Computed values

1. Hf-Ti-Zr-Ag compound Hf2TiZr6Ag3 (Cmmm), -1.5% (001) biaxial strain: HSE06 computed bandgap 0.00 eV
2. CaScAg2Pb2 (P-3m1): r²SCAN frequency of the lowest Γ-point optical mode (negative values denote imaginary frequencies) 48.90 cm⁻¹
3. MgTiF6 (magnesium hexafluorotitanate) (Fm-3m): r²SCAN (remark: doubtful) directionally averaged hole effective mass (harmonic mean) 3.093 mₑ
4. Y-Pd-Al compound YPd2Al (P63/mmc), at 9 GPa: LDA computed bandgap 0.00 eV
5. NaPt3B (sodium platinum boride) (P6/mmm): HSE06 average volume per atom 14.7 A^3/atom; vs experimental value: volume 14.67 Å³/atom (diffraction)
6. Sc6O (scandium oxide) (P-31m): PBEsol elastic modulus C33 134.0 GPa, elastic modulus C44 39.84 GPa, ν (Hill average) 0.254, vL (polycrystal) 6.167 km s⁻¹, transverse sound velocity vt of the polycrystalline aggregate 3.541 km s⁻¹, Debye temperature from elastic constants 430.4 K
7. RbHgInF6 (rubidium mercury indium fluoride) (P312): r2SCAN+rVV10 formation enthalpy -2.47 eV/atom
8. Lu2NS (R3m): BEEF-vdW DOS near EF (about ±0.2 eV) 0.412 states/eV per atom, average electron speed at the Fermi level 4.020 10⁵ m/s
9. ordered Cd0.25Hg0.5Zn0.25Te (Cm): PBEsol formation enthalpy -0.26 eV/atom
10. ordered In0.8Al0.2N (Imm2): PET-MAD-S 1.6 (machine-learned potential) bulk modulus B0 149 GPa
11. Pd2Te (palladium telluride) (P63/mmc): PBEsol average volume per atom 18.9 A^3/atom
12. LiAgTe (lithium silver telluride) (P-6m2): LDA formation enthalpy -0.34 eV/atom
13. Ba2IrO4 (barium iridium oxide) (I4/mmm), -1% (110) biaxial strain: PET-MAD-S 1.6 (machine-learned potential) frequency of the lowest Γ-point optical mode (negative values denote imaginary frequencies) 98.22 cm⁻¹
14. MgSiO3 (magnesium metasilicate) (R32), at 2 GPa: PBEsol frequency of the lowest Γ-point optical mode (negative values denote imaginary frequencies) 224.4 cm⁻¹, Tr(κL)/3 at 300 K 18.54 W/m-K, in-plane (⊥ c) lattice thermal conductivity at 300 K 16.60 W/m-K, phonon thermal conductivity along the c-axis at 300 K 22.43 W/m-K, average lattice thermal conductivity of the isotopically pure crystal at 300 K 18.77 W/m-K; vs experimental value: MgSiO3 (enstatite, Pbca) at ambient pressure: thermal conductivity 4.34 W/(m K) (293 K), thermal conductivity 4.5 W/(m K) (298 K, average of literature measurements, mostly 20-35 C)
15. BN (F-43m), +0.75% shear strain between [110] and [001]: HSE06 computed bandgap 5.90 eV; vs experimental value: unstrained BN (cubic, F-43m): band gap 6.0 eV
16. PbCl4 (lead tetrachloride) (C2/c), at 3 GPa: DD-r2SCANH computed bandgap 3.43 eV